Calculated properties

[DFT (LDA)] PbGe5C2 in P3m1, No. 156: average volume per atom = 19.6 Å3/atom
[DFT-PBEsol] InGa6AlN8 in Pm, No. 6: cell parameter a = 5.225 Å, b = 3.210 Å, lattice constant c = 11.18 Å, mass density = 5.954 g/cm^3, nearest-neighbor distance averaged over all atoms = 1.941 Å, lattice angle β of the conventional cell = 90.12 deg
[PW91] WMoAl10 in P312, No. 149, at 16 GPa: mean density of states in a window of roughly ±0.4 eV centred on E_F = 0.164 states/eV per atom
[optB88-vdW] Ge3Br2I4 in P-3m1, No. 164, +2% biaxial strain in the (0001) plane, other dimensions held: strain energy per atom = 4.386 meV/atom, average in-plane stress (tensile positive) = 0.951 GPa
[GFN1-xTB (tight binding)] WS2 in P63/mmc, No. 194, +1.6% biaxial strain in the (0001) plane: strain energy per atom = 6.295 meV/atom, average in-plane stress (tensile positive) = 3.595 GPa
[CHGNet 0.3.0 (machine-learned potential)] spinel CdY2Se4, +1.5% shear strain between [110] and [001]: strain energy per atom = 0.177 meV/atom, shear stress = 0.124 GPa
[PBE+D3(BJ)] Mo4Se5Te3 in P3m1, No. 156: E_form = -0.50 eV atom⁻¹
[PBEsol+D3] CuAu-I GaAlAs2, -1.5% biaxial strain in the (001) plane, other dimensions held: orientationally averaged effective hole mass (harmonic average) = 0.146 m_0
[PBE+D3(BJ)] InGaS2 in P-6m2, No. 187, -1.5% uniaxial strain along [0001] (remark: without LO-TO splitting): top zone-centre optical mode = 333 cm⁻¹
[DFT-PBE] hexagonal BaTiO3 in P63/mmc, No. 194, +2% uniaxial strain along [0001], other dimensions held (remark: doubtful): strain energy per atom = 4.695 meV/atom
[PET-OMAD-S (machine-learned potential)] Cu2AuCl3 in P-3m1, No. 164: frequency of the lowest Γ-point optical mode (negative values denote imaginary frequencies) = -63.50 cm⁻¹
[HSE06@PBE] CdHg2Te3 in C2, No. 5, -0.75% uniaxial strain along [100]: calculated VBM–CBM gap = 0.86 eV
[DFT-PBEsol] ilmenite-type CdSnO3, -1% biaxial strain in the (0001) plane: electron effective mass m* = 0.17 m_0
[DFT-HSE06] Ca2ScTaO6 in Pmm2, No. 25: calculated VBM–CBM gap = 4.30 eV
[DFT-r2SCAN] Ba2ZrTiO6 in Fm-3m, +2% biaxial strain in the (001) plane: average volume per atom = 14.1 Å3/atom
[DFT-PBE] 2H-AlP: average volume per atom = 20.9 Å3/atom
[PBE+U] CsMnZn3F9 in P-6c2, No. 188: largest local magnetic moment (spin contribution) = 4.680 Bohr magnetons
[DFT (LDA)] TaP in I41md, No. 109: bulk modulus B_0 = 227 GPa; vs observed: bulk modulus 225 GPa (synchrotron XRD in a diamond anvil cell)
[DFT-PBE] Co2Hg3Tl in Fd-3m, No. 227: net spin moment = 0.45 μB/atom
[HSE06@PBE] rock-salt PbTe in Fm-3m, No. 225, -1% uniaxial strain along [001]: calculated VBM–CBM gap = 1.12 eV; vs observed: unstrained PbTe (rock salt, Fm-3m): band gap 0.32 eV (300 K)
[GLLB-SC] Ga5AlP6 in C222, No. 21, -2.4% biaxial strain in the (001) plane: calculated direct gap E_g,dir = 2.394 eV
[r²SCAN+rVV10] NiZnN2Cl2 in Amm2, No. 38: mean density of states in a window of roughly ±0.2 eV centred on E_F = 0.397 states/eV per atom
[DFT-r2SCAN] TeMoO6 in P4/mmm, No. 123, on the lattice of WMoO6 (remark: doubtful): mean density of states in a window of roughly ±0.2 eV centred on E_F = 0.061 states/eV per atom
[SevenNet-l3i5 (machine-learned potential)] In3AlN4 in Pm, No. 6: G_VRH = 60.54 GPa, isotropic Young's modulus in the Voigt–Reuss–Hill (VRH) scheme = 159.0 GPa, Poisson's ratio (Voigt–Reuss–Hill average) = 0.313, estimated Vickers hardness (empirical correlation) = 9.141 GPa, longitudinal sound velocity v_l (polycrystalline) = 6.049 km s⁻¹, transverse acoustic velocity v_T in polycrystalline form = 3.156 km s⁻¹